Computed values

According to DFT (PBE), Li4TaNb3O12 (space group R3) has a formation enthalpy of -2.64 eV atom⁻¹.

According to DFT (PBE), ScGeSbTe4 (space group F222) has a volume per atom of 31.4 Å³ per atom.

At the DFT (LDA) level, a 2D sheet of P2 Pd3 S8 (space group P-3m1) (2 ML) shows an ionization potential (IP) of 6.04 eV.

According to DFT (PBE), a 2D sheet of Hf2 S6 Zr1 (space group C2/m) (2 ML) has an electron affinity χ of 5.49 eV.

According to DFT (PBE), the (11-20) surface of WMoN2 (space group P3m1) (7.3 Å film) has a density of states within about 0.2 eV of the Fermi energy of 0.474 states/eV per atom.

According to DFT (PBEsol), Al substituting for Mg (3-fold site) in Mg2AsI (space group P3m1) (under -0.75% of biaxial strain in the (0001) plane (on the ordered crystal's own axes), 1 in 18) has an a-axis length of 4.390 Å, a unit-cell edge length c of 7.431 Å, an average distance from the impurity site to the 3 nearest atoms of 2.422 Å and a relative change in mean atomic volume of 0.252 %.

At the DFT (LDA) level, Zn_Al (site 1 of 6) in Al12 Nb1 Ta2 W1 (space group Pmmm) (1 out of 24) (remark: doubtful: it includes the strain energy of another functional's geometry) shows a substitution energy of -0.08 eV.

According to revTPSS, ordered Hg0.8Zn0.2Se(11-20) surface (space group R3m) (6.5-Å-thick slab) has a calculated energy band gap of 0.96 eV.

At the hybrid DFT (HSE06) level, S4 Sn1 Ti1(110) surface (space group Imma) (12.5-Å-thick slab) shows a calculated direct gap Eg,dir of 1.350 eV.

At the r2SCAN+D3(BJ) level, a 2D sheet of Mo1 S1 Se1 (space group P3m1) (5 ML) shows an average distance from each atom to its closest neighbor of 2.445 Å, an out-of-plane distance between the outermost atoms of 28.60 Å and an avg. interlayer spacing of 6.346 Å.

At the WC level, a slab model of the (001) surface of La1 Se1 (~9 Å thick, outermost La replaced by Lu) shows an electron work function of 3.21 eV.

According to DFT (PBE), the (110) surface of zinc-blende GaAs (space group F-43m) (4.1 Å film) has a surface energy per unit area of 0.44 J/m2. Experiment gives it a surface energy of 0.76 J/m² (single crystal, (110) face, double cantilever beam).

According to SevenNet-l3i5 (machine-learned potential), As1 Au6 S6 Sb1 (space group R3) has a formation enthalpy of -0.09 eV atom⁻¹.

At the DFT (PBE) level, the (010) surface of LuTaO4 (space group Pc) (15.3 Å film) shows an ionization potential (IP) of 7.34 eV.

At the DFT (PBE) level, the (100) surface of Hf2VC3 (space group C2/m) (13.5 Å film) shows an average distance from each atom to its closest neighbor of 2.151 Å, a distance between the top and bottom atomic planes of the slab of 11.37 Å and a min. internuclear distance of 1.950 Å.

According to DFT (r2SCAN), neutral Se_Sb (next to 1 Se and 5 Te) in a sheet of ordered Sb2Se0.5Te2.5 (20-atom simulation cell, with respect to the elemental phases) (remark: doubtful: it includes the strain energy of another functional's geometry) has a defect formation energy of 1.07 eV.

According to PBE+D3(BJ), neutral V_Se (site 3 of 4) in Se8 Sn1 Ta1 Ti2 (space group P2/m) (calculated in a cell of 24 atoms) has a density of states within about 0.4 eV of the Fermi energy of 0.526 states/eV per atom.

At the DFT (LDA) level, epsilon-CoSi(001) surface (8.9-Å-thick slab) shows an electron work function of 4.73 eV. Experiment gives CoSi (P213) a work function of 4.87 eV (polycrystal).

According to DFT (PBE), C_N (site 4 of 5) in Cr1 N5 Ta2 V2 (space group P3m1) (doped with 20% carbon) has a density of states within about 0.4 eV of the Fermi energy of 0.419 states/eV per atom.

According to DFT (PBEsol), a neutral Ga interstitial in GaAl4As5 (space group Imm2) (30-atom cell, from the pure elements) (remark: doubtful: it includes the strain energy of another functional's geometry) has a defect formation energy of 2.86 eV.

At the DFT (PBEsol) level, ordered Pt2Ge0.5Si0.5(100) surface (space group C2/m) (10.0-Å-thick slab) shows an electron work function of 4.95 eV.

At the DFT (PBEsol) level, Lu2 S3 (space group R-3c) shows a hole effective mass (harmonic mean over directions) of 0.482 m_0.

According to PBE+D3(BJ), a 2D sheet of Pt3 Se8 V1 (space group P-3m1) (2 ML) has an average distance from each atom to its closest neighbor of 2.502 Å, an out-of-plane distance between the outermost atoms of 7.808 Å and an avg. interlayer spacing of 5.062 Å.

At the DFT (PBE) level, a 2D sheet of 3R-WS2 (space group R3m) (2 ML) (remark: doubtful) shows an ionization potential (IP) of 5.20 eV. Measurements on WS2 (R3m) find an ionisation energy of 5.74 eV (film, 1 layer).